Q: What does PBE0@PBE give for hexagonal CsMgCl3 (P6_3/mmc)?
A: The computed band gap is 7.21 eV.
In experiments on CsMgCl3 (P63/mmc), the band gap is 8.5 eV.

Task: estimate the r2SCAN result for WGeSi (Cm).
Answer: computed band gap 0.00 eV

Q: What does HSE06@PBE give for SnGeSi2O8 (P3) (at 4 GPa)?
A: The computed band gap is 4.95 eV.

Q: What does AM05 give for TiMoN2F4 (Amm2)?
A: The computed band gap is 1.72 eV.

Q: What does HSE06@PBE give for BaO (Fm-3m) (using the SrO cell parameters)?
A: The computed band gap is 2.55 eV.
Experiment gives unstrained BaO (phase not stated) a band gap of 3.98 eV (2 K, direct, at X).

Task: estimate the PBEsol result for LiBe2SiGe (P4/nmm) (biaxially strained by -1.5% in the (001) plane).
Answer: computed band gap 0.00 eV

Q: What does PBEsol give for a two-dimensional structure of NbTe2 (using the VTe2 cell parameters)?
A: The computed band gap is 0.00 eV.

Q: What does PBE give for Ba3Pb3Nb4S16 (C2/m)?
A: The computed band gap is 1.55 eV.

Task: estimate the r2SCAN result for ordered Zr0.25Ti0.75Si (Pmm2).
Answer: computed band gap 0.00 eV

Q: What does PBE give for Ta4WTi2C7 (Cm) (-2.4% equibiaxial strain in (001), other strain components zero)?
A: The computed band gap is 0.00 eV.

Task: estimate the r2SCAN result for Li2SiO3 (Cmc21) (-3.6% biaxial strain in the (001) plane).
Answer: computed band gap 6.38 eV

Task: estimate the AM05 result for B4PN3 (P-43m).
Answer: computed band gap 1.48 eV

Task: estimate the HSE06@PBE result for MgZn2O3 (C222_1).
Answer: computed band gap 3.19 eV
As measured, MgZn2O3 (alloy, P63mc) has a band gap of 3.99 eV (film, optical transmission).

Q: What does PBE give for cubic PbTiO3 (Pm-3m) (at 8 GPa)?
A: The computed band gap is 1.59 eV.

Task: estimate the PBE result for Pt5CdAs (P4/mmm).
Answer: computed band gap 0.00 eV

Task: estimate the PBEsol result for CuInSnO4 (Pmc21) (at 7.5 GPa).
Answer: computed band gap 0.00 eV